DFT results

Pt3S2Se3Te, 2D sheet / PBEsol / ΔH_f: -0.36 eV atom⁻¹
Ge4Si (C2/m, monoclinic), neutral hydrogen interstitial defect (H_{i}), simulation box of 30 atoms / LDA / displacement d_max of the most displaced host atom: 0.453 Å
NbO8TaV2 (C222, orthorhombic) / vdW-DF-cx / magnetic moment per atom: 0.32 μB per atom
calcium subnitride (Ca2N) (R-3m, rhombohedral), (11-20) face, 5.3 Å thick film / r2SCAN / DOS near E_F (about ±0.2 eV): 0.569 states/eV per atom
Heusler MnNi2Sn (Fm-3m, cubic), (110) face, 8.6 Å thick film / WC / magnetic moment per atom: 1.11 μB per atom
HfN8Zr7 (C2/m, monoclinic) / PET-MAD-S 1.6 (machine-learned potential) / K_0: 208 GPa
NbSi6Ta2 (C222, orthorhombic) / SevenNet-l3i5 (machine-learned potential) (remark: without LO-TO splitting) / highest optical phonon frequency at Γ: 383 cm⁻¹
GeSi3 (P-4m2, tetragonal) / GFN1-xTB (tight binding) (remark: doubtful: the gap is so narrow that the bands may be crossed or inverted) / calculated band gap: 0.14 eV
Cl2NbS2 (C2/m, monoclinic), 2D sheet, thickness 1 layer / LDA (remark: doubtful: it includes the strain energy of another functional's geometry) / ΔH_f: -1.22 eV atom⁻¹
Pb4S3Te (Pm-3m, cubic) / r2SCAN (remark: doubtful: the cell and its end members may not have kept one structure) / enthalpy of mixing ΔH_mix from the Fm-3m end members PbTe and PbS: 75.17 meV per atom
Y4PS3 (Pm-3m) / LDA / mean atomic volume: 20.2 Å³/atom
AlInN3Sc (P3m1, trigonal) / PET-MAD-S 1.6 (machine-learned potential) (remark: without LO-TO splitting) / highest optical phonon frequency at Γ: 714 cm⁻¹
CoPdNi (P3m1), (11-20) surface, 3.9 Å film / revPBE / DOS near E_F (about ±0.2 eV): 1.354 states/eV per atom / spin polarisation in the vicinity of the Fermi level: -74.67 % / largest local magnetic moment (spin contribution): 2.063 Bohr magnetons
rock-salt TiN (Fm-3m) / PBEsol / mean atomic volume: 9.3 Å³/atom [measured: volume = 9.49 Å³/atom (diffraction)]
O5TaV (P21/m, monoclinic), 2D sheet, thickness 1 layer / r2SCAN / EA: 6.82 eV
Al2GeI2, 2D sheet / LDA / DOS near E_F (about ±0.4 eV): 0.239 states/eV per atom
Ge4SSe2Te (Pm) / rev-vdW-DF2 / calculated largest spacing between adjacent energy levels near the Fermi level: 0.516 eV / calculated electronic gap between occupied and empty levels: 0.516 eV
BrCrLiP (P3m1, trigonal) / PBEsol / calculated band gap: 0.45 eV
Mo2NbTaW2 (Amm2, orthorhombic), (010) face, 9.0 Å thick film / PBEsol / surface energy σ: 3.06 J/m²
Ba2CuO3 (Immm) / PBE (remark: doubtful: it includes the strain energy of another functional's geometry) / ΔH_f: -1.94 eV atom⁻¹
La2LuO9Y3 (Cm, monoclinic), neutral lutetium antisite on the yttrium site (Lu_{Y}) (site 3 of 3), simulation box of 30 atoms / HSE06@PBE / calculated largest spacing between adjacent energy levels near the Fermi level: 5.423 eV / calculated electronic gap between occupied and empty levels: 5.423 eV
Pt3Cd (Pm-3m), (111) surface, 9.2 Å film / PBEsol / surface energy σ: 1.46 J/m²
NiSi4Ta3 (Pm, monoclinic), arsenic substituting for silicon (As_{Si}) (next to 2 Ni, 3 Si and 4 Ta), 25% As-doped / PBEsol / DOS near E_F (about ±0.4 eV): 0.471 states/eV per atom
YScInN3 (I4mm) / PBEsol / calculated direct band gap: 0.574 eV